According to DFT-r2SCAN, Hf4RhZn (P4/mmm) has an average volume per atom of 19.1 Å³ per atom. According to DFT (LDA), Mg3ZnO4 (Pmmm) has an average volume per atom of 9.1 Å³ per atom. As measured, Cu (Fm-3m) has a volume of 11.81 Å³/atom (diffraction). At the HSEsol level, Cu (Fm-3m) shows an average volume per atom of 11.5 Å³ per atom. At the r2SCAN-L level, Ba2TaSnO6 (P4/mmm) shows an average volume per atom of 14.6 Å³ per atom. According to DFT-PBEsol, MgHfPd2 (Fm-3m) has an average volume per atom of 16.6 Å³ per atom. At the DFT (LDA) level, α-NaFeO2-type SrHfN2 (+2% biaxial strain in the (0001) plane) shows an average volume per atom of 14.1 Å³ per atom. According to DFT (LDA), ZnTl2Se4 (I-4) has an average volume per atom of 26.2 Å³ per atom. At the DFT-PBEsol level, Al2B3N5 (R3m) shows an average volume per atom of 7.7 Å³ per atom. According to PET-OMAD-S (machine-learned potential), Sr2Au3Si (Pmm2) has an average volume per atom of 24.1 Å³ per atom. At the DFT-PBEsol level, Ca2CuNi2 (Immm) shows an average volume per atom of 17.8 Å³ per atom. Measurements on AlSb (F-43m) find a volume of 28.86 Å³/atom (diffraction). At the DFT-PBEsol level, AlSb (F-43m) shows an average volume per atom of 29.2 Å³ per atom. According to PET-MAD-S 1.6 (machine-learned potential), In2Si2S3O3 (P1) (-1% uniaxial strain along [001]) has an average volume per atom of 17.0 Å³ per atom. According to DFT-PBEsol, Sr4As2BrI (R-3m) has an average volume per atom of 33.3 Å³ per atom. According to HSE06+D3(BJ), Zr3SeTe5 (P3m1) (+1.6% biaxial strain in the (0001) plane) has an average volume per atom of 27.8 Å³ per atom. At the vdW-DF2 level, VNO5 (P4/nmm) shows an average volume per atom of 11.2 Å³ per atom. According to DFT-r2SCAN, Ga4NP2As (Amm2) has an average volume per atom of 18.4 Å³ per atom.